DFT results

crystal & space group & system & lab value & method & remark & cell volume per atom [Å3/atom] \\
\hline
HgBe$_{2}$Te$_{3}$ & Imm2 & - & - & PBEsol & - & 25.6 \\
BaMo$_{2}$O$_{5}$ & C2/m & - & - & PBEsol & - & 12.5 \\
RbAuF4 & P4/mmm & - & RbAuF4 (I4/mcm): volume 18.86 Å³/atom (diffraction) & SevenNet-0 (machine-learned potential) & - & 20.9 \\
BaPbAl$_{4}$S$_{8}$ & P422 & biaxially strained by +3% in the (100) plane & - & r2SCAN & - & 25.5 \\
orthorhombic CaVO$_{3}$ & - & - & - & OFR2 & - & 10.5 \\
A15 Cr$_{3}$Ir & - & - & volume 12.71 Å³/atom (diffraction) & GAM & - & 12.3 \\
Ba$_{3}$Gd$_{2}$Se$_{6}$ & I4/mmm & - & - & MACE-MPA-0 (machine-learned potential) & - & 35.5 \\
pyrite lithium superoxide & - & P = 2.5 GPa & LiO2 (Fm-3m) at ambient pressure: volume 8.59 Å³/atom (diffraction) & PET-MAD-S 1.6 (machine-learned potential) & - & 8.8 \\
Zn$_{2}$Ge$_{3}$O$_{8}$ & C2/m & - & Zn2Ge3O8 (P4332): volume 10.65 Å³/atom (diffraction) & r2SCAN & - & 10.4 \\
TiVN$_{2}$ & C2/m & +0.75% axial strain in the [001] direction & - & WC & - & 9.1 \\
Nb$_{2}$TaSiGe$_{5}$ & C2 & biaxially strained by -1.2% in the (001) plane & - & HSE06 & - & 15.4 \\
C$_{5}$H$_{5}$NTe$_{3}$ & P-1 & - & - & r2SCAN+D3(BJ) & - & 14.9 \\
ZnTiO3 & I4/mcm & - & - & PBEsol & - & 10.4 \\
Li$_{2}$CdGeSe$_{2}$Te$_{2}$ & Aem2 & - & - & PBEsol & - & 27.4 \\
Fe$_{9}$Co$_{2}$Mn & P4/mmm & - & - & HSE06 & - & 12.5 \\
Mn$_{8}$N & Fm-3m & - & - & PBEsol & doubtful & 10.1 \\
MgMoN$_{2}$ & P6$_{3}$/mmc & - & volume 9.68 Å³/atom (298 K, diffraction) & PBEsol & - & 9.6 \\
nitrogen & P-1 & P = 3 GPa & - & rev-vdW-DF2 & - & 15.0 \\
sodium hydrogen selenide & P2$_{1}$/m & - & - & LDA & - & 17.6 \\
CaCoNi$_{2}$Ga$_{4}$ & R-3m & biaxially strained by +0.75% in the (10-10) plane & - & r2SCAN & - & 15.7 \\
PrTiGe & P4/nmm & biaxially strained by +1.6% in the (100) plane & unstrained PrTiGe (P4/nmm): volume 22.24 Å³/atom (diffraction) & SevenNet-l3i5 (machine-learned potential) & - & 23.3 \\
TiTaIrNi$_{5}$ & Pmm2 & biaxially strained by -0.5% in the (010) plane & - & r2SCAN & - & 12.2 \\
HgCoC$_{4}$N$_{4}$Se$_{4}$ & I-4 & - & volume 21.00 Å³/atom (213 K, diffraction) & PBEsol & doubtful: it relaxed to a cell whose proportions differ from the given one's by over 8% & 21.6 \\
Sr2CoZnO2S2 & P3m1 & - & - & HSE06 & - & 19.2 \\